DFT results

bismuth gallium thallium oxide Bi<sub>2</sub>GaTlO<sub>6</sub> (space group P-6m2, hexagonal); SevenNet-0+D3(BJ) (machine-learned potential) (remark: without LO-TO splitting); maximum zone-center phonon frequency (no LO-TO splitting): 608 cm-1
ScYSi<sub>2</sub>O<sub>7</sub> (space group C2, monoclinic), keeping the ScInSi<sub>2</sub>O<sub>7</sub> lattice; SevenNet-l3i5 (machine-learned potential) (remark: without LO-TO splitting); maximum zone-center phonon frequency (no LO-TO splitting): 1044 cm-1
ordered SnS<sub>0.5</sub>Se<sub>0.5</sub>, 2D slab; WC (remark: without LO-TO splitting); maximum zone-center phonon frequency (no LO-TO splitting): 269 cm-1
Sc3AlN4 (space group C2/m), -2.4% biaxial strain in the (001) plane, other dimensions held; PBEsol (remark: without LO-TO splitting); maximum zone-center phonon frequency (no LO-TO splitting): 704 cm-1
yttrium scandium indium nitride YSc<sub>2</sub>InN<sub>4</sub> (space group R3m, rhombohedral); MACE-MPA-0+D3(BJ) (machine-learned potential) (remark: without LO-TO splitting); maximum zone-center phonon frequency (no LO-TO splitting): 593 cm-1
stibiocolumbite (SbNbO<sub>4</sub>), -0.5% (001) biaxial strain; r2SCAN (remark: without LO-TO splitting); maximum zone-center phonon frequency (no LO-TO splitting): 900 cm-1
ordered In<sub>0.5</sub>Al<sub>0.5</sub>GaAsBi (space group Pm, monoclinic); PBEsol (remark: without LO-TO splitting); maximum zone-center phonon frequency (no LO-TO splitting): 332 cm-1
ordered CdS<sub>0.5</sub>Se<sub>0.5</sub> (space group P3m1, trigonal), +0.75% (0001) biaxial strain; PBEsol (remark: without LO-TO splitting); maximum zone-center phonon frequency (no LO-TO splitting): 259 cm-1
ordered In<sub>0.5</sub>Ga<sub>0.5</sub>Se, 2D slab; PET-OMat-S (machine-learned potential) (remark: without LO-TO splitting); maximum zone-center phonon frequency (no LO-TO splitting): 253 cm-1
ordered In<sub>0.5</sub>Ga<sub>0.5</sub>Sb (space group P3m1, trigonal), -1% (0001) biaxial strain; CHGNet 0.3.0 (machine-learned potential) (remark: without LO-TO splitting); maximum zone-center phonon frequency (no LO-TO splitting): 145 cm-1
ZnSnPAs (space group Pmm2, orthorhombic), under uniaxial strain of -0.5% in the [010] direction; PBE (remark: without LO-TO splitting); maximum zone-center phonon frequency (no LO-TO splitting): 301 cm-1
lanthanum yttrium telluride LaYTe<sub>3</sub> (space group P3m1, trigonal); MACE-MPA-0 (machine-learned potential) (remark: without LO-TO splitting); maximum zone-center phonon frequency (no LO-TO splitting): 146 cm-1
In<sub>2</sub>Al<sub>2</sub>P<sub>3</sub>Bi (space group Pm, monoclinic); LDA (remark: without LO-TO splitting); maximum zone-center phonon frequency (no LO-TO splitting): 375 cm-1
Cd2TeSe (space group P-4m2), -4.5% biaxial strain in the (001) plane; bond-order (force field) (remark: without LO-TO splitting); maximum zone-center phonon frequency (no LO-TO splitting): 229 cm-1
sodium magnesium arsenide NaMgAs (space group P4/nmm, tetragonal), -2.4% (001) biaxial strain; PBE+D3(BJ) (remark: without LO-TO splitting); maximum zone-center phonon frequency (no LO-TO splitting): 338 cm-1
silver indium oxide AgIn<sub>3</sub>O<sub>2</sub> (space group R-3m, rhombohedral); MACE-MPA-0 (machine-learned potential) (remark: without LO-TO splitting); maximum zone-center phonon frequency (no LO-TO splitting): 465 cm-1
WS2, sheet; GFN1-xTB (tight binding) (remark: without LO-TO splitting); maximum zone-center phonon frequency (no LO-TO splitting): 450 cm-1
CsCl-type RuSi, -2% (001) biaxial strain; PET-OMat-S (machine-learned potential) (remark: without LO-TO splitting); maximum zone-center phonon frequency (no LO-TO splitting): 260 cm-1
ordered W<sub>0.5</sub>Mo<sub>0.5</sub>N (space group P3m1, trigonal), under uniaxial strain of +0.75% in the [0001] direction; MACE-MPA-0 (machine-learned potential) (remark: without LO-TO splitting); maximum zone-center phonon frequency (no LO-TO splitting): 532 cm-1
hexagonal LiO, under uniaxial strain of +0.5% in the [11-20] direction; PBEsol (remark: without LO-TO splitting); maximum zone-center phonon frequency (no LO-TO splitting): 829 cm-1 [observed: unstrained LiO (P63/mmc): highest zone-centre phonon = 788 cm⁻¹ (powder, Raman)]
Hf2TiVN4 (space group P2/m); MACE-MPA-0 (machine-learned potential) (remark: without LO-TO splitting); maximum zone-center phonon frequency (no LO-TO splitting): 513 cm-1
thallium aluminum antimonide TlAlSb<sub>2</sub> (space group P-4m2, tetragonal), keeping the InAlSb<sub>2</sub> lattice; PBE (remark: without LO-TO splitting); maximum zone-center phonon frequency (no LO-TO splitting): 298 cm-1
barium lead tin oxide Ba<sub>2</sub>PbSn<sub>3</sub>O<sub>9</sub> (space group P4/mmm, tetragonal); MACE-MPA-0 (machine-learned potential) (remark: without LO-TO splitting); maximum zone-center phonon frequency (no LO-TO splitting): 668 cm-1
SbTaSe4 (space group Cmmm); PBEsol (remark: without LO-TO splitting); maximum zone-center phonon frequency (no LO-TO splitting): 229 cm-1